compound & space group & system & observed & functional & remark & result \\
\hline
Ir$_6$WZr & P$\bar{6}$m2 & - & - & r2SCAN meta-GGA & - & average DOS within approximately ±0.2 eV of the Fermi level 0.397 states/eV per atom \\
Nb3RuCN2 & Imm2 & - & - & HISS & - & average DOS within approximately ±0.2 eV of the Fermi level 0.388 states/eV per atom \\
Ge$_2$TiNbO$_6$ & R3 & - & - & rVV10 & - & average DOS within approximately ±0.2 eV of the Fermi level 0.507 states/eV per atom \\
tetragonal SRO & I4/mcm & -1% equibiaxial strain in (110) & SrRuO3 (Pnma): ordered moment 1.4 μB (for Ru, at a low temperature, by neutron diffraction, on a powder) & r2SCAN meta-GGA & - & average DOS within approximately ±0.2 eV of the Fermi level 0.247 states/eV per atom; spin polarisation near the Fermi level -93.28 %; largest local magnetic moment (spin contribution) 1.234 μB; strain-induced change in total energy 3.106 meV atom⁻¹; average of the two in-plane principal stresses (tension taken as positive) -4.248 GPa \\
Au$_2$ZrSr & P4/mmm & - & - & r²SCAN+SOC & - & average DOS within approximately ±0.2 eV of the Fermi level 0.725 states/eV per atom; mean magnitude of the group velocity on the Fermi surface 3.690 10⁵ m/s \\
Zn$_2$CuCd & P4/mmm & in the unit cell of AgCuZn$_2$ & - & AM05 & - & average DOS within approximately ±0.2 eV of the Fermi level 0.167 states/eV per atom \\
Zr$_2$YN$_3$ & I4/mmm & +1% equibiaxial strain in (001) & - & r²SCAN+SOC & - & average DOS within approximately ±0.2 eV of the Fermi level 0.270 states/eV per atom; strain-induced change in total energy 4.075 meV atom⁻¹; average of the two in-plane principal stresses (tension taken as positive) 4.926 GPa \\
NbRh & P4/mmm & +1.2% shear strain between [100] and [001] & - & HISS & - & average DOS within approximately ±0.2 eV of the Fermi level 0.664 states/eV per atom; mean magnitude of the group velocity on the Fermi surface 7.363 10⁵ m/s; strain-induced change in total energy 0.832 meV atom⁻¹; σ$_{shear}$ 1.415 GPa \\
A15 Nb$_3$Sb & - & - & - & HSE06 hybrid DFT & - & average DOS within approximately ±0.2 eV of the Fermi level 0.289 states/eV per atom \\
ZnTi$_3$C & Pm$\bar{3}$m & - & - & r2SCAN meta-GGA & - & average DOS within approximately ±0.2 eV of the Fermi level 0.590 states/eV per atom; ħω_p (directional average) 3.477 eV; ρ × λ (directional average) 13.85 10⁻¹⁶ Ω m² \\
TaRu2In & Fm-3m & - & - & PBEsol+SOC & - & average DOS within approximately ±0.2 eV of the Fermi level 0.171 states/eV per atom \\
Ti4C2AsSe & P-6m2 & - & - & r²SCAN+SOC & - & average DOS within approximately ±0.2 eV of the Fermi level 0.417 states/eV per atom \\
Ga$_4$AlSr & P6/mmm & - & - & HSE06 hybrid DFT & doubtful & average DOS within approximately ±0.2 eV of the Fermi level 0.334 states/eV per atom \\
Al$_6$TaNb & C2/m & - & - & DFT (PBEsol) & - & average DOS within approximately ±0.2 eV of the Fermi level 0.162 states/eV per atom; Hill shear modulus 110.3 GPa; E$_{VRH}$ 260.6 GPa; Poisson's ratio (Hill) 0.182; speed of sound (longitudinal, polycrystalline) 6.995 km s⁻¹; v$_t$ (polycrystal) 4.363 km s⁻¹ \\
cupric oxide & P4$_2$/mmc & in the unit cell of PdO & - & DFT (PBEsol) & - & average DOS within approximately ±0.2 eV of the Fermi level 0.589 states/eV per atom; mean magnitude of the group velocity on the Fermi surface 2.808 10⁵ m/s \\
hexagonal palladium monotelluride & - & -2.25% [0001] uniaxial strain & - & HISS & - & average DOS within approximately ±0.2 eV of the Fermi level 0.369 states/eV per atom; mean magnitude of the group velocity on the Fermi surface 7.191 10⁵ m/s; strain-induced change in total energy 4.102 meV atom⁻¹; axial stress under uniaxial loading (tensile positive) -2.848 GPa \\
GaScAg & P6$_3$/mmc & - & - & r2SCAN meta-GGA & - & average DOS within approximately ±0.2 eV of the Fermi level 0.606 states/eV per atom \\
Ti$_2$LiC & R3m & - & - & r²SCAN+SOC & - & average DOS within approximately ±0.2 eV of the Fermi level 0.862 states/eV per atom; mean magnitude of the group velocity on the Fermi surface 2.005 10⁵ m/s \\
TaW2 & Cmcm & - & - & r2SCAN meta-GGA & - & average DOS within approximately ±0.2 eV of the Fermi level 0.410 states/eV per atom \\
CoNiP & P-62m & on the lattice of RhNiP & - & OFR2 & - & average DOS within approximately ±0.2 eV of the Fermi level 0.708 states/eV per atom; spin polarisation near the Fermi level -15.97 %; largest local magnetic moment (spin contribution) 0.083 μB \\
ZnCoY$_2$C & P4/mmm & - & - & SCAN+rVV10 & - & average DOS within approximately ±0.2 eV of the Fermi level 0.540 states/eV per atom \\
Ag$_2$LaSrP$_2$ & P$\bar{3}$m1 & - & - & DFT (PBEsol) & - & average DOS within approximately ±0.2 eV of the Fermi level 0.381 states/eV per atom; Hill shear modulus 41.79 GPa; E$_{VRH}$ 106.0 GPa; C11 161.0 GPa; C12 61.05 GPa; C13 45.67 GPa \\
LaPd2Al & Pmmn & on the lattice of SrPd2Al & - & WC & doubtful & average DOS within approximately ±0.2 eV of the Fermi level 0.619 states/eV per atom \\
L12 Ni$_3$Pt & Pm$\bar{3}$m & -2% equibiaxial strain in (110) & - & r²SCAN+SOC & - & average DOS within approximately ±0.2 eV of the Fermi level 1.180 states/eV per atom; largest local magnetic moment (spin contribution) 0.821 μB; largest absolute orbital contribution to an atom's magnetic moment 0.099 μB \\
anti-CdI2-type Ti2O & P-3m1 & +4.5% shear strain between [11-20] and [1-100] & - & GFN1-xTB (tight binding) & - & average DOS within approximately ±0.2 eV of the Fermi level 2.266 states/eV per atom; mean magnitude of the group velocity on the Fermi surface 0.795 10⁵ m/s; strain-induced change in total energy 5.085 meV atom⁻¹; σ$_{shear}$ 2.962 GPa \\
AlAu$_6$Zr & P4/mmm & - & - & r2SCAN meta-GGA & - & average DOS within approximately ±0.2 eV of the Fermi level 0.553 states/eV per atom \\
CrB-type CaSi & Cmcm & -1% uniaxial strain along [100] & - & DFT-LDA & - & average DOS within approximately ±0.2 eV of the Fermi level 0.483 states/eV per atom; mean magnitude of the group velocity on the Fermi surface 3.781 10⁵ m/s; strain-induced change in total energy 0.639 meV atom⁻¹; axial stress under uniaxial loading (tensile positive) -0.901 GPa \\
RuPt2Cd & P4/mmm & - & - & HISS & - & average DOS within approximately ±0.2 eV of the Fermi level 0.420 states/eV per atom; mean magnitude of the group velocity on the Fermi surface 6.792 10⁵ m/s \\
Nb$_2$Ta$_2$CN & P3m1 & -2% equibiaxial strain in (0001) & - & DFT (PBEsol) & - & average DOS within approximately ±0.2 eV of the Fermi level 0.390 states/eV per atom; strain-induced change in total energy 16.57 meV atom⁻¹; average of the two in-plane principal stresses (tension taken as positive) -9.955 GPa \\
Al$_5$N$_2$P$_2$As & R3m & -1% [1$\bar{1}$00] uniaxial strain & - & r2SCAN meta-GGA & - & average DOS within approximately ±0.2 eV of the Fermi level 0.029 states/eV per atom; strain-induced change in total energy 0.643 meV atom⁻¹; axial stress under uniaxial loading (tensile positive) -1.296 GPa \\
CaAg$_4$As$_2$ & R$\bar{3}$m & in the unit cell of Ag$_4$CaSb$_2$ & - & vdW-DF-cx & - & average DOS within approximately ±0.2 eV of the Fermi level 0.103 states/eV per atom \\
TiPtTe4 & P-3m1 & - & - & LDA (VWN) & - & average DOS within approximately ±0.2 eV of the Fermi level 0.465 states/eV per atom \\